| formula | symmetry | system | theory | remark | result | lab value |
|---|---|---|---|---|---|---|
| Zn3InAlO6 | R3m | uniaxially strained by -0.75% along [11-20] | DFT-PBE | - | average volume per atom 11.9 Å3/atom | - |
| CrCoBr4 | Cmmm | under an applied pressure of 6 GPa | DFT-r2SCAN | - | magnetic moment 0.17 μ_B/atom | - |
| TaWMoAs3 | P3m1 | - | DFT-PBE | - | ΔE_f -0.20 eV per atom | - |
| LaYC2I2 | Cm | - | SCAN | - | density of states N(E) averaged over approximately E_F ± 0.2 eV 0.298 states/eV per atom | - |
| Cd2MnZnTe4 | Cm | +3% uniaxial deformation along [100], cell otherwise fixed | DFT-PBEsol | - | magnetic moment 0.62 μ_B/atom | - |
| LaZn2 | Imma | - | DFT-PBEsol | - | average volume per atom 21.1 Å3/atom | volume = 23.00 Å³/atom (diffraction) |
| MoZrSe4 | - | sheet | rev-vdW-DF2 | - | vacuum work function 5.82 eV | - |
| SrSnO3 | Pm-3m | on the lattice of SrTiO3 | PET-OMat-S (machine-learned potential) | without LO-TO splitting | highest phonon wavenumber at q = 0 (without LO–TO splitting) 842 1/cm | - |
| VW3 | Cmmm | +1.6% isotropic strain within the (010) plane | r²SCAN+SOC | - | density of states N(E) averaged over approximately E_F ± 0.2 eV 0.464 states/eV per atom; avg. Fermi velocity v_F 5.493 10⁵ m/s; strain energy per atom 10.15 meV/atom; mean in-plane stress (negative in compression) 6.596 GPa | - |
| HfZrTi2O8 | C222 | -1.5% isotropic strain within the (001) plane | PET-OMat-S (machine-learned potential) | - | average volume per atom 12.9 Å3/atom | - |
| Cu2AuAl | F-43m | - | DFT-PBE | - | ΔE_f -0.22 eV per atom | - |
| SiO2 | Fddd | +1% isotropic strain within the (001) plane | DFT (LDA) | - | electron effective mass 0.52 mₑ | SiO2 (amorphous): electron mass = 0.5 m_e (film, tunnelling effective mass, thermally grown thin oxide, Fowler-Nordheim tunnelling) |
| Y2Ti2O3S3 | P-4m2 | - | DFT-PBEsol | - | cell length a 3.669 Å; c-axis length 12.30 Å; ρ 4.189 g cm⁻³; mean distance to the closest neighbouring atom 2.204 Å; smallest first-neighbour distance of titanium 1.898 Å; maximum first-shell Ti–neighbour separation r_max 2.345 Å | - |
| Au6BSi2 | P-62m | - | DFT-PBE | - | ΔE_f 0.26 eV per atom | - |
| WSeTe | P3m1 | at 2 GPa | PBE+D3(BJ) | - | ρ 10.15 g cm⁻³; mean distance to the closest neighbouring atom 2.604 Å; ⟨d_NN⟩ (W site, 6-fold coordination) 2.638 Å | - |
| wurtzite InSb | - | -1% isotropic strain within the (0001) plane | DFT-r2SCAN | - | lowest optical phonon frequency at Γ (imaginary shown as negative) 30.82 1/cm | - |
| Cr2Ni12P7 | P-6 | - | DFT-PBE | - | largest local spin magnetic moment μ_spin 2.900 μ_B | - |
| Cu2GaAlO4 | C2/m | - | DFT-r2SCAN | - | ρ 5.719 g cm⁻³; mean distance to the closest neighbouring atom 1.881 Å; cell length a 11.51 Å; unit-cell parameter b 2.906 Å; c-axis length 5.050 Å; β (conventional cell) 98.38 ° | - |
| ScTaSe2Te2 | - | sheet | DFT-PBE | - | mean distance to the closest neighbouring atom 2.696 Å; vertical distance between the top and bottom atoms 3.726 Å; cell length a 3.694 Å; unit-cell parameter b 6.646 Å; ⟨d_NN⟩ (Ta site, 6-fold coordination) 2.682 Å | - |
| BeCdZn6S8 | P-42m | - | DFT-PBE | without LO-TO splitting | highest phonon wavenumber at q = 0 (without LO–TO splitting) 498 1/cm | - |
| SnGeSi12 | R3m | -0.75% isotropic strain within the (0001) plane | PET-MAD-S 1.6 (machine-learned potential) | - | average volume per atom 21.0 Å3/atom | - |
| TlInN2 | Cm | - | DFT-PBEsol | - | ΔE_f 0.40 eV per atom | - |
| In2SeS | R3m | - | SevenNet-l3i5+D3(BJ) (machine-learned potential) | - | ΔE_f -0.54 eV per atom | - |
| ZrVC2 | R-3m | - | PW91 | - | average volume per atom 10.9 Å3/atom | - |